Simulation summary

Measurements on C3H9ClSi (P21/m) find a = 6.292, b = 7.735, c = 6.745 Å (single crystal, 157 K, single-crystal X-ray diffraction, on the paper's own axes). When C3H9ClSi (P2_1/m, no. 11) (under an applied pressure of 2 GPa) is calculated with HSE06+D3, the lattice parameter a is 5.906 Å, the lattice constant b is 7.225 Å, the lattice parameter c is 6.244 Å, the density is 1.355 g/cm^3, the mean nearest-neighbour (NN) spacing is 1.214 Å and the minimum distance from H to its nearest neighbors is 1.088 Å.
When GaAl6N4As3 (R3m, no. 160) is calculated with LAK, the calculated E_gap is 0.00 eV.
When Mo5Ge (Cmmm, no. 65) is calculated with DFT (r2SCAN), the ΔH_f is 0.05 eV per atom.
We ran PET-OMAD-S+D3(BJ) (machine-learned potential) on Li2CdGeSe2Te2 (Ama2, no. 40) and found that its ΔH_f is -0.44 eV per atom.
We ran MEAM (force field) on CuCo5 (Cmmm, no. 65) (+0.75% equibiaxial strain in (100)) and found that its total energy per atom referenced to zero strain is 1.111 meV/atom and its average in-plane stress (tensile positive) is 2.096 GPa.
We ran hybrid DFT (HSE06) on MgZn3Se4 (P-43m, no. 215) and found that its bulk modulus is 58 GPa.
When V2Fe (I4/mmm) (on the lattice of V2Ru) is calculated with DFT-PBEsol, the magnetic moment per atom is 0.13 μ_B/atom.
We ran hybrid DFT (HSE06) on AlAu3O6 (C2/m, no. 12) (under uniaxial strain of +1% in the [010] direction) and found that its calculated E_gap is 2.30 eV.
We ran SevenNet-l3i5 (machine-learned potential) on Ti3Fe4Sn (P4/mmm, no. 123) and found that its volume is 13.4 Å^3/atom.
When rutile-type tungsten(IV) oxide (under an applied pressure of 1.5 GPa) is calculated with DFT-PBEsol, the density of states N(E) averaged over approximately E_F ± 0.2 eV is 0.287 states/eV per atom.
When MgCdZnSnS4 (I-4, no. 82) is calculated with hybrid DFT (HSE06), the calculated E_gap is 1.66 eV.
We ran MACE-MPA-0 (machine-learned potential) on NbVRh6 (P-6m2, no. 187) and found that its volume is 14.4 Å^3/atom.
When HfTiCu (P4/nmm, no. 129) (+1.5% equibiaxial strain in (110)) is calculated with DFT (r2SCAN), the lattice parameter a is 3.067 Å, the lattice parameter c is 10.89 Å, the density is 9.400 g/cm^3, the mean nearest-neighbour (NN) spacing is 2.718 Å, the minimum distance from Hf to its nearest neighbors is 2.852 Å and the longest Hf–neighbour distance in the first coordination sphere is 3.457 Å.
When RuIrCo4 (C2/m, no. 12) is calculated with PBEsol+DMFT, the largest long-lived d-shell local moment in the paramagnetic state is 1.197 μ_B, the instantaneous d-shell moment (maximum over sites) is 1.789 μ_B and the quasiparticle mass enhancement factor m*/m_b is 2.660.
When CB4Cl6O (R3m, no. 160) (under an applied pressure of 1 GPa) is calculated with rVV10 (remark: doubtful), the hole conductivity effective mass (directional harmonic mean) is 5.351 m_e.
When Sr2Lu2O5 (P4/mmm, no. 123) is calculated with hybrid DFT (HSE06), the electron effective mass is 0.37 m_e.
We ran LAK on Ni3Sb (P63/mmc) (at 5 GPa) and found that its density of states N(E) averaged over approximately E_F ± 0.2 eV is 0.710 states/eV per atom.
When a 2D sheet of diantimony trisulfide (uniaxial ε = +0.8% along the shortest lattice translation) is calculated with DFT (r2SCAN), the lattice parameter a is 3.836 Å, the lattice constant b is 11.31 Å, the mean nearest-neighbour (NN) spacing is 2.489 Å, the thickness excluding van der Waals radii is 4.774 Å, the minimum distance from S to its nearest neighbors is 2.424 Å and the longest S–neighbour distance in the first coordination sphere is 2.660 Å.
When hexagonal zirconium(II) oxide (+0.5% equibiaxial strain in (0001)) is calculated with DFT (LDA), the density of states N(E) averaged over approximately E_F ± 0.2 eV is 0.066 states/eV per atom.
We ran r2SCAN+rVV10 on Cr3As2O8 (P-1, no. 2) (remark: not the ground state; doubtful: it includes the strain energy of another functional's geometry) and found that its ΔH_f is -1.63 eV per atom.
When Zr4SnC2Se (P-6m2, no. 187) (-2.25% equibiaxial strain in (0001)) is calculated with mBEEF, the density of states N(E) averaged over approximately E_F ± 0.2 eV is 0.321 states/eV per atom.
We ran r2SCAN+D3(BJ) on iodine(III) fluoride (P-1, no. 2) and found that its electron effective mass is 1.81 m_e.
We ran MACE-MPA-0+D3(BJ) (machine-learned potential) on Ca3Al2O6 (I4/mmm) and found that its elastic tensor component C44 is 81.56 GPa and its VRH Poisson's ratio is 0.260.
We ran SOGGA on MnRhTe (F-43m, no. 216) and found that its volume is 18.3 Å^3/atom.